Calculated properties

Calculations on GaBa6N5 in P6_3/mcm with DFT (PBEsol) yield a computed band gap of 0.00 eV.
Calculations on AlSc2YN4 in I-4m2 (+1.5% (001) biaxial strain) with revPBE yield a computed band gap of 0.38 eV.
With DFT (PBE), we obtain for AgCuAl2 in P-6m2 (-1.5% biaxial strain in the (0001) plane, other dimensions held) a computed band gap of 0.00 eV.
Calculations on PbSiC2 in Pmm2 (at 1 GPa) with rev-vdW-DF2 yield a computed band gap of 0.00 eV.
With DFT (PBE), we obtain for SrMg3 in P63/mmc a computed band gap of 0.00 eV.
Calculations on Al2Ga3InN6 in P3m1 with DFT (PBE) yield a computed band gap of 1.08 eV.
Calculations on TaYO4 in P2_1 with HSE06@PBE yield a computed band gap of 5.02 eV. Measurements on TaYO4 (phase not stated) find an optical gap of 5.2 eV (luminescence excitation spectrum).
With LDA+SOC, we obtain for a sheet of Mo2ReS3Se3 (+0.75% biaxial strain in its plane) a computed band gap of 0.00 eV.
With DFT (PBEsol), we obtain for NbTaTl2O6 in P4/mmm (remark: doubtful: the gap is so narrow that the bands may be crossed or inverted) a computed band gap of 0.04 eV.
Calculations on LaYS3 in P3m1 (+2.4% uniaxial strain along [0001]) with DFT-LDA yield a computed band gap of 1.93 eV. When unstrained LaYS3 (P21/m) is measured, the band gap is 2.0 eV (at an unstated temperature).
Calculations on ZnK4P2 in R-3m (under +3% shear between [0001] and [1-100]) with r2SCAN meta-GGA yield a computed band gap of 1.34 eV.
Calculations on TiSrO3 in R3m with GW (G0W0@PBE) yield a computed band gap of 3.72 eV. When TiSrO3 (Pm-3m) is measured, the band gap is 3.2 eV (bulk).
Calculations on BaK2GeO4 in I-4 with HSE06@PBE yield a computed band gap of 4.50 eV.
Calculations on MoNb5N6 in P-6m2 with rSCAN yield a computed band gap of 0.00 eV.
Calculations on ZrHfS4 in P2/m (+2% (100) biaxial strain) with PBE0@PBE yield a computed band gap of 2.42 eV.
With DFT (PBE), we obtain for β-BaZn2As2 in I4/mmm a computed band gap of 0.00 eV. Measurements on it find a band gap of 0.23 eV (tetragonal ThCr2Si2-type (beta), ceramic, four-probe dc conductivity).
Calculations on SnSSe in C2/m with GW (G0W0@PBE) yield a computed band gap of 1.24 eV. In experiments on SnSSe (alloy, P-3m1), the band gap is 1.59 eV (nanostructure, diffuse reflectance).
Calculations on Hf2Sr2O5Te in I422 with DFT (PBEsol) yield a computed band gap of 1.67 eV.
With PBEsol+U, we obtain for ZnCdSe2 in R3m a computed band gap of 0.66 eV. Experiment gives ZnCdSe2 (alloy, F-43m) a band gap of 2.1 eV (experimental value quoted from Adachi's 2009 compilation).
With PBEsol+U, we obtain for CrCuS2 in R3m (biaxially strained by +3% in the (0001) plane, cell otherwise fixed) a computed band gap of 0.48 eV. Experimentally, CrCuS2 (R3m) has a band gap of 0.83 eV (nanostructure, UV-vis-NIR absorption).
Calculations on Na2ZnSiSe4 in P-3m1 with DFT-LDA yield a computed band gap of 0.00 eV.
With GW (G0W0@PBE), we obtain for AsSbSTe2 in R3m (under 3 GPa) (remark: doubtful: the step to a band edge, which was taken from another method's bands, may not hold here) a computed band gap of 0.19 eV.
Calculations on Cd3MgF8 in Immm (lattice fixed to that of MgMn3F8) with HSE06 hybrid DFT yield a computed band gap of 5.62 eV.
Calculations on half-Heusler FeNbSb (under uniaxial strain of +1.5% in the [001] direction) with GW (G0W0@PBEsol) yield a computed band gap of 0.33 eV. In the lab, unstrained FeNbSb (F-43m) shows a band gap of 0.51 eV (at an unstated temperature, from high-temperature transport measurements).
With GW (G0W0@PBE), we obtain for Ti2SiGeO8 in Imm2 (-3% (001) biaxial strain) a computed band gap of 3.22 eV.
Calculations on GaBaGeH in P3m1 (+3% (11-20) biaxial strain) with DFT (PBE) yield a computed band gap of 0.00 eV.
Calculations on CoBr2 in P-3m1 (spins alternating (0001) planes) with rev-vdW-DF2 (remark: doubtful: the gap is so narrow that the bands may be crossed or inverted) yield a computed band gap of 0.09 eV. When CoBr2 (P-3m1) is measured, the band gap is 3.0 eV (film, 1 layer, scanning tunnelling spectroscopy).
Calculations on WMoSe3Te in P3m1 (-2.4% biaxial strain in the (0001) plane) with HSE06@PBE yield a computed band gap of 1.07 eV.
Calculations on MgHgS2 in P-4m2 with DFT-LDA yield a computed band gap of 1.02 eV.
Calculations on SiCl3 in C2/m (+2.25% shear strain between [010] and [100]) with HSE06@PBE yield a computed band gap of 6.11 eV.
With DFT (PBE), we obtain for Cd2SSe in P-4m2 (+4.5% (001) biaxial strain) a computed band gap of 0.62 eV.
With PBE0, we obtain for Ga4TeSeS2 in P3m1 (-1% biaxial strain in the (0001) plane) a computed band gap of 1.75 eV.